Calculated properties

* Pb3V2O7 (I4/mmm): PBEsol density of states within about 0.4 eV of the Fermi level 0.337 states/eV per atom
* AgSi4 (Fmmm): PBE density of states within about 0.4 eV of the Fermi level 0.295 states/eV per atom
* C36 TiCo2 (P63/mmc), -1% uniaxial strain along [0001]: PBEsol density of states within about 0.4 eV of the Fermi level 1.362 states/eV per atom, spin polarisation near the Fermi level -10.03 %, largest spin moment on one atom 0.426 μB, energy relative to the unstrained cell 1.169 meV/atom, uniaxial stress, positive in tension -3.342 GPa
* FeCl2 (C2/m), on the lattice of MnCl2: rSCAN (remark: doubtful) density of states within about 0.4 eV of the Fermi level 0.814 states/eV per atom
* rhombohedral MgMn4O8 (R-3m): PBEsol density of states within about 0.4 eV of the Fermi level 0.382 states/eV per atom, spin polarisation near the Fermi level -91.77 %, largest spin moment on one atom 2.147 μB
* W3HfS8 (P-6m2), -3% biaxial strain in the (0001) plane: PBE+D3(BJ) density of states within about 0.4 eV of the Fermi level 0.131 states/eV per atom, energy relative to the unstrained cell 29.90 meV/atom, mean in-plane stress, positive in tension -8.976 GPa
* orthorhombic Ta2WGe3 (Cmcm): LDA density of states within about 0.4 eV of the Fermi level 0.663 states/eV per atom
* hexagonal Mg2Ni (P6222): PW91 density of states within about 0.4 eV of the Fermi level 0.473 states/eV per atom
* tetragonal TiVO4 (P-421m), biaxially strained by +0.5% in the (001) plane: PBEsol density of states within about 0.4 eV of the Fermi level 0.396 states/eV per atom, spin polarisation near the Fermi level 80.52 %, largest spin moment on one atom 0.922 μB, energy relative to the unstrained cell 0.496 meV/atom, mean in-plane stress, positive in tension 1.928 GPa
* tetragonal TaNb3Co8 (P-4m2), biaxially strained by -2% in the (001) plane: PBE density of states within about 0.4 eV of the Fermi level 1.399 states/eV per atom, energy relative to the unstrained cell 11.41 meV/atom, mean in-plane stress, positive in tension -8.380 GPa
* cubic CdSe (Fm-3m), initial structure: rock salt: LDA (remark: doubtful) density of states within about 0.4 eV of the Fermi level 0.199 states/eV per atom
* orthorhombic NbNiSi2 (Pmm2): PBE density of states within about 0.4 eV of the Fermi level 0.446 states/eV per atom
* trigonal FeI2 (P-3m1), uniaxially strained by +2% along [11-20]: LDA (VWN) density of states within about 0.4 eV of the Fermi level 1.200 states/eV per atom, largest spin moment on one atom 3.394 μB [lab value: unstrained FeI2 (P-3m1): ordered moment 3.7 μB (for Fe)]
* lautite (CuAsS) (Pnma), biaxially strained by -0.5% in the (010) plane: r2SCAN density of states within about 0.4 eV of the Fermi level 0.077 states/eV per atom, energy relative to the unstrained cell 0.549 meV/atom, mean in-plane stress, positive in tension -0.770 GPa
* trigonal MoSiC2 (P3m1), biaxially strained by +4.5% in the (11-20) plane: PBEsol density of states within about 0.4 eV of the Fermi level 0.475 states/eV per atom, energy relative to the unstrained cell 57.93 meV/atom, mean in-plane stress, positive in tension 18.17 GPa
* MnS2 (Pa-3), no spin: PBEsol (remark: doubtful: the average over energy may be far from the value at the Fermi level itself, and can even change the other way) density of states within about 0.4 eV of the Fermi level 1.402 states/eV per atom